Computed values

Ba1 Bi1 Cd1 F1, slab cut parallel to the (100) plane, approximately 9 Å thick, indexed in the ordered unit cell, with P on the outermost Bi sites by DFT-HSE06 => computed smallest direct gap 0.960 eV
Ag1 Al3 Cu3(11-20) surface (R3m), thickness t = 6.9 Å by DFT (LDA) => work function Φ 4.39 eV
VCr2 (I4/mmm) by DFT-PBEsol => cell volume per atom 11.7 Å^3/atom
Ag3 In2 La1(10-10) surface (P6_3/mmc), thickness t = 12.4 Å by DFT-HSE06 (remark: doubtful: it includes the strain energy of another functional's geometry) => specific surface energy 0.86 J/m^2
Gd4 O9 Sr3 (R3), neutral Gd vacancy (site 4 of 4), 32-atom supercell, referenced to the pure elements by MACE-MPA-0 (machine-learned potential) => E_f 10.42 eV
Al1 Pd2 (Pnma), Mo at the Pd position (site 2 of 2), 12.5% Mo substitution by MS-B86bl => N(E) within ~0.4 eV of E_F 0.542 states/eV per atom
half-Heusler TaIrGe by HSE12s => computed energy gap 1.62 eV; vs experiment: band gap 1.64 eV (cubic half-Heusler (LiAlSi-type), ceramic, 300 K, UV-vis diffuse reflectance)
C1 Si1 (P3m1), O at the C position (site 1 of 5), 1 out of 35 by r2SCAN+rVV10 => computed widest gap in the density of states around E_F 1.741 eV; vs experiment: undoped C1 Si1 (6H, P63mc): band gap 3.02 eV (0 K, indirect)
Cr1 Ta3 W4 (P4/mmm), Mn at the Cr position, 1 out of 4 by rSCAN (remark: doubtful: it includes the strain energy of another functional's geometry) => energy of substitution 0.23 eV
Al1 Ni2 Pt6 (C2/m) by r2SCAN+rVV10 => computed energy gap 0.00 eV
HfTiZnGa (I-4m2), neutral Ti-on-Ga antisite, 32-atom cell by DFT-r2SCAN => average outward displacement of the defect's nearest neighbors 0.003 angstrom, max. displacement of host atoms 0.032 angstrom
CuAl2O4 (Fd-3m), Re substituting for Al, 1 in 8 by DFT-PBEsol (remark: doubtful) => energy of substitution 3.96 eV
Ag1 I3 Pb1 (Cmc2_1), isolated sheet, 1-layer-thick film by HSE06+D3(BJ) => computed smallest direct gap 3.330 eV
Sr1 Zn5 (P6/mmm), K at the Sr position, 1 out of 6 by DFT-PBEsol => N(E) within ~0.4 eV of E_F 0.383 states/eV per atom
Rb3Na2AuSb2 (R-3m), (11-20) surface, 11.5 Å film by PET-MAD-S 1.6 (machine-learned potential) => specific surface energy 0.36 J/m^2
Ga1 In8 Pt3 (Pm-3m), Co at the Pt position, 1 out of 6 by DFT-HSE06 => N(E) within ~0.4 eV of E_F 0.323 states/eV per atom
La5 Mg4 Sr1 (P4/mmm), Ca at the La position (8-fold site), 1 out of 20 by SevenNet-l3i5 (machine-learned potential) (remark: doubtful: it relaxed to a cell whose proportions differ from the given one's by over 8%) => energy of substitution 0.05 eV
Hf1 P2 Y1(11-20) surface (R-3m), thickness t = 7.6 Å by PET-MAD-S 1.6 (machine-learned potential) => specific surface energy 1.58 J/m^2
Pt2NiSi4 (R-3m) by PET-OMat-S (machine-learned potential) => E_form -0.47 eV per atom
MnB (Cmcm), Cu substituting for Mn, 1 in 12 by DFT-HSE06 => N(E) within ~0.4 eV of E_F 0.247 states/eV per atom, spin polarisation in the vicinity of the Fermi level -18.92 %, total spin moment m_s of the cell 31.71 Bohr magnetons, highest spin magnetic moment among all atomic sites 3.184 Bohr magnetons
Nb2 Se1 (P4/nmm), isolated sheet, 2-layer by rev-vdW-DF2 => work function Φ 4.20 eV
Ag1 Bi1 Cl6 Rb2(100) surface (I4/m), thickness t = 11.0 Å by DFT-HSE06 => computed smallest direct gap 3.282 eV
Ag1 F8 La2 (C2/m), Ca at the La position, 1 out of 6 by DFT-HSE06 => energy of substitution 4.59 eV
Ni5Al2Ge (C2/m), Cu substituting for Al, 1 in 8 by DFT (LDA) (remark: doubtful: the average over energy may be far from the value at the Fermi level itself, and can even change the other way) => N(E) within ~0.4 eV of E_F 0.619 states/eV per atom
Co2 Ir5 Rh1 Zr8 (Cm) by SevenNet-l3i5 (machine-learned potential) => shear modulus (VRH average) 26.07 GPa, VRH Young's modulus 73.86 GPa, max. Γ phonon freq. (computed cell) 209.1 1/cm, energy of mixing ΔE_mix (reference states: Zr4Rh3Co and Zr4Ir3Co, both in space group Pm) -7.730 meV atom⁻¹, Hill-averaged Poisson ratio 0.417, polycrystalline P-wave velocity 4.085 km/s
SrGa2S2Se2 (Cccm), neutral S-on-Se antisite, 42-atom cell, from the pure elements by DFT-HSE06 => E_f -0.18 eV
Au2 Pb1 Y2 (P4_2/mnm), Ag at the Pb position, 1 out of 8 by MACE-MPA-0 (machine-learned potential) => energy of substitution 0.33 eV
Al1 Y2 Zn2(100) surface (P4/mbm), thickness t = 10.4 Å by DFT-HSE06 => N(E) within ~0.2 eV of E_F 0.765 states/eV per atom
In2GaTeSe2, neutral In vacancy (site 1 of 4) in a sheet, 36-atom cell by DFT-PBEsol => computed widest gap in the density of states around E_F 1.088 eV, computed occupied-unoccupied gap 0.000 eV
In1 Se4 Sn3 (P4/mmm) by PET-OMat-S (machine-learned potential) => elastic constant C44 11.30 GPa, Hill-averaged Poisson ratio 0.306, polycrystalline P-wave velocity 3.519 km/s, transverse wave speed c_T in a polycrystalline solid 1.862 km/s, Debye temperature from elastic constants 205.5 K
Sc2Hf2Ir3 (R-3m), Pd substituting for Ir (11-fold site), 1 in 21 by optB88-vdW => N(E) within ~0.4 eV of E_F 0.429 states/eV per atom
Ga2 Te5(101) surface (I4/m), thickness t = 20.6 Å by DFT-HSE06 => computed smallest direct gap 1.780 eV; vs experiment: Ga2 Te5 (I4/m): smallest direct gap 1.36 eV (film, optical absorption corrected for scattering)